Calculated properties

r²SCAN gives Zr2NiSi2 in I4/mmm, No. 139 a ρ of 5.66 g/cc, an E_coh of 5.33 eV per atom and a total density of states (TDOS) at E_F of 0.652 per eV per atom.
r²SCAN+rVV10 predicts that Bi2InSe4I in P3m1, No. 156 has a net magnetization of 0.00 μB per atom.
DD-r²SCANH with spin-orbit coupling predicts that tetragonal PbO has an E_g^dir − E_g (DD-r2SCANH) of 1.22 eV.
r²SCAN predicts that Na2GeSe3 in Cmc21, No. 36 has an ε_elec from r2SCAN of 4.41.
When NiAl (Pm-3m) is measured, the density is 5.86 g/cm³. r²SCAN predicts that B2 NiAl in Pm-3m, No. 221 has a ρ of 6.06 g/cc, an E_hull (compound itself excluded from the hull) of -57 meV atom⁻¹, an E_coh of 4.80 eV per atom and a total density of states (TDOS) at E_F of 0.39 per eV per atom.
Measurements on LiNbO3 (R-3) find a highest zone-centre phonon of 738 cm⁻¹ (powder, Raman scattering). PBEsol gives ilmenite-type LiNbO3 in R-3, No. 148 (window: 120 400) a phonon frequency ω of the strongest Raman-active mode with 120 < ω < 400 cm⁻¹ of 262 cm⁻¹, a Raman scattering efficiency of the strongest peak in the 120–400 cm⁻¹ range of 178.9 10⁻⁹ per cm and steradian, a total Raman scattering efficiency in the 120–400 cm⁻¹ range (excluding LO modes) of 529.5 10⁻⁹ per cm and steradian, a Raman area ratio A_peak/A_total (strongest peak within 120–400 cm⁻¹ over full spectrum) of 11 % and a maximum zone-center phonon frequency without the nonanalytic correction of 773 cm⁻¹.
r²SCAN+rVV10 predicts that Sn3(BO3)F3 in R3, No. 146 has an E_f of -2.06 eV per atom.
strained cells' stresses (r²SCAN) gives LiRhSeS in P3m1, No. 156 (temperature: 300, bands: hse06, carriers: holes, doping: 19) a longitudinal modulus C_L as entered in AMSET of 117 GPa.
PBEsol predicts that Sc4Pd3Pt in Im-3m, No. 229 (wavelength: 633, thickness: 10) has a b* of 24, a C*_ab of 26, a flat-surface solar absorptance of 39 %, a luminous transmittance in daylight (10 nm film) of 57 %, a spectral bandwidth of optical hyperbolicity of 0.00 eV and an absolute reflectance anisotropy between polarizations at 633 nm of 0 points.
r²SCAN gives YSc2Te3 in P63/mmc, No. 194 a net magnetization of 0.09 μB per atom.
HSE06 gives Rb2CuTaSe4 in Fddd, No. 70 a computed VBM–CBM gap of 2.92 eV.
r²SCAN+rVV10 gives CsHgBi in Cmcm an E_f of -0.32 eV per atom.
r²SCAN+rVV10 gives Li2Br3(ClO4) in P2 an average volume per atom of 20.4 Å^3/atom.
When CaTiN2 (Pmmn) is measured, the volume is 13.41 Å³/atom (293 K, diffraction). HSE06 predicts that CaTiN2 in P4/nmm has an average volume per atom of 13.4 Å^3/atom.
GW (G₀W₀@r²SCAN) gives brownmillerite Ca2Al2O5 a computed VBM–CBM gap of 6.40 eV.
r²SCAN predicts that KNO in C2/c, No. 15 has an E_f of -0.86 eV per atom.
r²SCAN predicts that CsCdF3 in P63/mmc, No. 194 has a net magnetization of 0.00 μB per atom.
r²SCAN predicts that Pt2CuIn in I4/mmm has an average volume per atom of 15.4 Å^3/atom.
PBEsol predicts that AgZn in Pnma, No. 62 has an αK_T (PBEsol, 300 K) of 6.77 MPa/K.
Experiment gives Cd0.8Zn0.2Te (alloy, F-43m) an electron mobility of 1350 cm²/(V s) (single crystal, 298 K, drift mobility, undoped, high-pressure Bridgman, time of flight). AMSET (r²SCAN's bands fitted to HSE06's, with spin-orbit coupling) gives Cd4ZnTe5 in I-4 (temperature: 300, bands: hse06, carriers: electrons, doping: 19) an AMSET-calculated electron mobility μ_e at 300 K of 609 cm²/Vs, an AMSET electron mobility along the second-best axis at 300 K of 607 cm²/Vs, a ratio of POP to total scattering rate for electrons in the pristine crystal at T = 300 K of 97 %, an electron POP scattering rate at 300 K (undoped crystal) of 26.1 per ps, an electron mobility at n = 10¹⁹ cm⁻³ and 300 K (AMSET) of 581 cm²/Vs and an electrical conductivity at an electron concentration of 10¹⁹ cm⁻³ and 300 K (AMSET) of 931 S/cm.
HSE06 predicts that wolframite-type ScTaO4 in P2/c has a computed VBM–CBM gap of 5.81 eV.
HSE06+D3 gives Lu2SiBr2 in P-3m1, No. 164 an E_f of -1.48 eV per atom.
r²SCAN+rVV10 gives Cs2RbAu3P2 in R-3m, No. 166 a lowest optical phonon frequency ω_opt(Γ) of 37 cm⁻¹ and a highest phonon frequency at Γ with the non-analytical term correction of 325 cm⁻¹.
PBEsol with the coupling to phonons predicts that Ba5Tl2In3Pb in P-6m2, No. 187 has a γ of 16.98 mJ/(mol K²).
r²SCAN with independent particles and r²SCAN's gap, where absorption reaches 1 per μm gives 2H-GaP an E(α = 1 μm⁻¹) of 2.50 eV.
r²SCAN+rVV10 predicts that K3Be4(P3O10)(PO4)2 in P21212, No. 18 (remark: without LO-TO splitting) has a maximum zone-center phonon frequency (no LO-TO splitting) of 1267 cm⁻¹.
r²SCAN+rVV10 predicts that B1 ThC has an elastic shear modulus of 79 GPa and an E of 200 GPa.
PBEsol gives YbBi2 in Cmcm, No. 63 a bulk resistivity at room temperature of 22.4 μΩ cm.
HSE06 gives CsSbCl6 in R-3 a computed VBM–CBM gap of 3.35 eV.
r²SCAN predicts that ScTa4C5 in I4/m has an E_f of -0.79 eV per atom.
r²SCAN, of the electrons alone, at long wavelengths predicts that RbPt2Se3 in R-3m, No. 166 has a birefringence magnitude of 1.189 and a n of 2.940.
PBEsol predicts that Hf2Al3 in Fdd2 has a direction-averaged CLTE (PBEsol, full QHA, T = 300 K) of 9.4 ppm/K and a degree of compensation of positive thermal expansion by NTE modes at T = 300 K, calculated with PBEsol of 0.0 %.